DFT results

When trigonal B$_{4}$GeTaTi$_{2}$ (space group P3m1) is calculated with DFT-r2SCAN, the B$_{0}$ is 225 GPa. In experiments on BaCoNa2O8V2 (P-3m1), the volume is 13.47 Å³/atom (293 K, diffraction). When trigonal BaCoNa$_{2}$O$_{8}$V$_{2}$ (space group P$\bar{3}$) is calculated with r2SCAN+U, the V/N is 13.3 A^3/atom. When rhombohedral PbSc$_{2}$Se$_{4}$ (space group R$\bar{3}$m) is calculated with DFT-r2SCAN, the calculated bandgap energy is 1.27 eV. When ZrMo2GaC2 (space group P63/mmc) (no spin) is calculated with DFT-r2SCAN, the calculated bandgap energy is 0.00 eV. We ran r2SCAN+rVV10 on KBa2GaSe4 (space group I-42m) and found that its net magnetic moment μ is 0.00 μ_B/atom. We ran DFT-PBE on LaPd5Al2 (space group I4/mmm) and found that its B$_{0}$ is 120 GPa. When tetragonal BaMnPb (space group P4/nmm) is calculated with DFT-r2SCAN, the magnetic energy difference ΔE = E$_{other}$ − E$_{FM}$ (lowest-energy other order) is -137 meV per magnetic atom. We ran r2SCAN+U on triclinic Mn$_{3}$O$_{6}$Rh (space group P1) and found that its maximum atomic magnetic moment μ$_{max}$ is 3.54 μB, its μ_0M_s is 1.34 T, its absolute spin polarisation at the Fermi level is 100 % and its magnetic energy difference ΔE = E$_{other}$ − E$_{FM}$ (lowest-energy other order) is 24.2 meV per magnetic atom. We ran HSE06+D3 on orthorhombic AuBiCl$_{2}$S (space group Cmcm) (nonmagnetic calculation) and found that its calculated bandgap energy is 2.26 eV. In experiments on BaNNi (Pnma), the volume is 19.89 Å³/atom (diffraction). We ran r2SCAN+rVV10 on tetragonal BaNNi (space group P4$_{2}$/mmc) and found that its V/N is 18.3 A^3/atom. When triclinic Fe$_{2}$HgO$_{6}$Ta (space group P$\bar{1}$) is calculated with r2SCAN+U, the calculated direct gap E$_{g}$^dir is 2.54 eV. We ran DFT-HSE06 on rhombohedral beryllium carbonate (space group R$\bar{3}$c) and found that its calculated bandgap energy is 6.66 eV.